We ran DFT-r2SCAN on Sc2NiCu2 in I4/mmm and found that its density of states within about 0.2 eV of the Fermi level is 0.469 states/eV per atom.

When TaZn3 in P-6m2 is calculated with DFT-r2SCAN, the volume is 15.5 Å³ per atom.

We ran DFT-PBEsol on zirconium oxide (Zr₃O) in P6₃22 (+3% biaxial strain in the (11-20) plane) and found that its volume is 17.9 Å³ per atom. In experiments on unstrained Zr3O (R-3c), the volume is 17.83 Å³/atom (diffraction).

When V₆C₃P in R3 is calculated with DFT-r2SCAN, the volume is 11.1 Å³ per atom.